First-principles data

According to r2SCAN+rVV10, Cu1 La2 Ni2 (Immm, orthorhombic) has a volume of 19 Å³/atom.

At the r2SCAN+rVV10 level, Cr15 O88 S1 Ta16 (R3m, rhombohedral) shows a volume of 14 Å³/atom.

At the DFT (r2SCAN) level, F6 Pt1 Zn1 (R3̄, rhombohedral) shows a volume of 12 Å³/atom. As measured, it has a volume of 12.37 Å³/atom (diffraction).

At the r2SCAN+U level, Ca2FeAlO5 (Ima2) shows a volume of 12 Å³/atom.

At the r2SCAN+U level, Li2NiO2 (P-3m1) shows a volume of 8 Å³/atom. As measured, Li2NiO2 (Immm) has a volume of 9.39 Å³/atom (diffraction).

According to DFT (r2SCAN), Os3 W1 (P6₃/mmc, hexagonal) has a volume of 14 Å³/atom.

At the DFT (r2SCAN) level, Pb1 Tb2 Te1 (R3̄m, rhombohedral) shows a volume of 31 Å³/atom.

According to DFT (r2SCAN), Cu2 Nd1 Zn9 (I4₁/amd, tetragonal) has a volume of 15 Å³/atom.